First-principles data

HSEsol run on RbNa2SbSe4 [I-42m] finished: enthalpy of formation = -0.88 eV atom⁻¹
r²SCAN+rVV10 run on orthorhombic HgCsSbSe3(130) surface [#36] finished: ionization potential (IP) = 4.50 eV
DFT-r2SCAN run on V [Im-3m], (310) surface finished: E_vac − E_F = 3.85 eV [lab value: V (Im-3m): work function = 4.3 eV]
the study of doping limits (r²SCAN, against HSE06's band edges) run on monoclinic AlCuTeSe [#9] finished: n-type pinning energy below the CBM = 1.19 eV, Fermi-level limit for hole doping, measured upward from the top of the valence band = -0.12 eV, larger of the doping-limit offsets E_C − E_lim(n) and E_lim(p) − E_V = 1.19 eV
DFT-PBEsol run on monoclinic PtZn15O16 [#8] finished: G = 35 GPa, Young's modulus E = 98 GPa
r²SCAN+rVV10 run on orthorhombic Ni3W [#59] finished: enthalpy of formation = -0.07 eV atom⁻¹
DFT-HSE06 run on trigonal TiKIO6 [#149] finished: computed energy gap = 3.82 eV
revTPSS run on AlHf2N MAX phase, cobalt at an interstitial site (Co_i) finished: binding energy of a single interstitial Co atom = -0.32 eV, effective volume of one added cobalt atom = 5.4 Å3, change in the cell's net magnetic moment due to a single cobalt interstitial = 0.00 μ_B
DFT-r2SCAN run on orthorhombic Ir2MgB2 [#70] finished: density = 10.44 g cm⁻³, ΔE vs. competing phases = -11 meV/atom, cohesive energy = 6.16 eV atom⁻¹, N(E_F) = 0.08 per eV per atom
DFT-r2SCAN run on monoclinic PdGdKO3 [#12] finished: formation energy E_f of the most favorable swap defect between two different elements = 1.50 eV
DFT (LDA) run on monoclinic MgSi [#11] finished: enthalpy of formation = -0.07 eV atom⁻¹
DFT-r2SCAN run on orthorhombic OsZrSi(210) surface [#62] finished: H adsorption energy (r2SCAN) = -0.915 eV